{"formula": "trigonal ordered WS1.5Se0.5", "sg": "P3m1", "xc": "r2SCAN+D3(BJ)", "formation energy [eV/atom]": -0.90}
{"formula": "rhombohedral Cu3TeS3Cl", "sg": "R3m", "case": "+3% biaxial strain in the (0001) plane, other dimensions held", "xc": "r2SCAN", "theoretical smallest direct gap [eV]": 0.998}
{"formula": "w-BN", "sg": "P63mc", "case": "+2.4% biaxial strain in the (0001) plane", "xc": "PBE", "remark": "without LO-TO splitting", "highest zone-center phonon frequency [cm-1]": 1083, "measured": "unstrained BN (hexagonal, AA' stacking, P63/mmc): highest zone-centre phonon = 1366 cm⁻¹ (Raman spectroscopy)"}
{"formula": "orthorhombic ordered In0.5Al0.5Sb", "sg": "Amm2", "case": "+4.5% shear strain between [100] and [010]", "xc": "r2SCAN+D4", "density of states within about 0.2 eV of the Fermi level [states/eV per atom]": 0.421}
{"formula": "hexagonal ZnS", "sg": "P63/mmc", "xc": "rev-vdW-DF2", "volume [Å³/atom]": 16.8, "measured": "ZnS (8-layer polytype, P63mc): volume = 19.71 Å³/atom (diffraction)"}
{"formula": "Ni3AgBi", "sg": "P-6m2", "xc": "PBE", "density [g/cm³]": 9.999, "mean distance to the nearest neighbour [Å]": 2.508, "lattice constant a [Å]": 4.322, "lattice constant c [Å]": 5.061, "mean distance from the Ag site to its 8 nearest neighbours [Å]": 2.727}
{"formula": "CaH4ZnO4", "case": "2D sheet, +0.5% biaxial strain in its plane", "xc": "PBE", "electron affinity [eV]": 1.53}
{"formula": "tetragonal La2AuAgAl6", "sg": "P4mm", "xc": "PET-OMAD-S (machine-learned potential)", "elastic constant C44 [GPa]": 47.62}
{"formula": "Lu2HfSiO7", "sg": "Cm", "xc": "SevenNet-0 (machine-learned potential)", "volume [Å³/atom]": 14.2}
{"formula": "tetragonal W2SiC", "sg": "P4/mmm", "xc": "PBE", "elastic constant C13 [GPa]": 120.3, "elastic constant C33 [GPa]": 486.7, "elastic constant C44 [GPa]": 36.69, "Poisson's ratio (Hill average)": 0.358, "longitudinal speed of sound in a polycrystal [km/s]": 5.199, "transverse speed of sound in a polycrystal [km/s]": 2.442}
{"formula": "tetragonal ordered Na2S0.5Se0.5", "sg": "P4/mmm", "xc": "LDA", "remark": "doubtful", "hole mass (harmonic mean over directions) [m_e]": 0.752}
{"formula": "trigonal SiO2", "sg": "P3121", "case": "at 9 GPa", "xc": "rigid-ion Morse (force field)", "volume [Å³/atom]": 10.9, "measured": "SiO2 (P3221) at ambient pressure: volume = 12.56 Å³/atom (diffraction)"}